{"formula": "vacancy-ordered double perovskite Rb2SeBr6", "sg": "Fm-3m", "xc": "PBEsol", "average volume per atom [Å3/atom]": 32}
{"formula": "YPd2Al", "sg": "P6_3/mmc, #194", "case": "under biaxial strain of -1% in the (0001) plane", "xc": "PBEsol", "average volume per atom [Å3/atom]": 18}
{"formula": "TiP", "sg": "Fm-3m, #225", "xc": "MACE-MPA-0 (machine-learned potential)", "average volume per atom [Å3/atom]": 15}
{"formula": "Ga3AlN3P", "sg": "R3m, #160", "xc": "PBEsol", "average volume per atom [Å3/atom]": 13}
{"formula": "Co4Pd3Ni2", "sg": "C2/m, #12", "xc": "PET-OMat-S (machine-learned potential)", "average volume per atom [Å3/atom]": 12}
{"formula": "HfZrAl4", "sg": "F-43m, #216", "xc": "vdW-DF2", "average volume per atom [Å3/atom]": 18}
{"formula": "Ge2TeSe6", "sg": "C2/m, #12", "case": "under biaxial strain of +0.8% in the (010) plane", "xc": "r2SCAN+rVV10", "average volume per atom [Å3/atom]": 25}
{"formula": "KHgF3", "sg": "Pm-3m, #221", "measured": "KHgF3 (Cmmm): volume = 17.15 Å³/atom (diffraction)", "xc": "vdW-DF3-opt2", "average volume per atom [Å3/atom]": 19}
{"formula": "PtAg2CuIn2", "sg": "P3m1", "xc": "PBEsol", "average volume per atom [Å3/atom]": 17}
{"formula": "Pd3NiSn2Sb6", "sg": "R-3, #148", "xc": "PET-MAD-S 1.6 (machine-learned potential)", "average volume per atom [Å3/atom]": 23}
{"formula": "Nb8Al", "sg": "C2/m", "xc": "TM", "average volume per atom [Å3/atom]": 18}
{"formula": "Ca2Sr2SiGe", "sg": "P-4m2, #115", "xc": "HSE06", "average volume per atom [Å3/atom]": 34}
{"formula": "LiMgPtAs", "sg": "F-43m, #216", "xc": "r2SCAN", "average volume per atom [Å3/atom]": 15}
{"formula": "Co8Pt", "sg": "I4/mmm, #139", "xc": "HSE12s", "remark": "doubtful: it relaxed to a cell whose proportions differ from the given one's by over 8%", "average volume per atom [Å3/atom]": 13}
{"formula": "Pd7In", "sg": "I4/mmm, #139", "case": "at p = 5 GPa", "xc": "PBEsol", "average volume per atom [Å3/atom]": 15}
{"formula": "Nb6Cr2Sn", "sg": "Imm2, #44", "case": "under biaxial strain of -3% in the (001) plane", "xc": "r2SCAN", "average volume per atom [Å3/atom]": 16}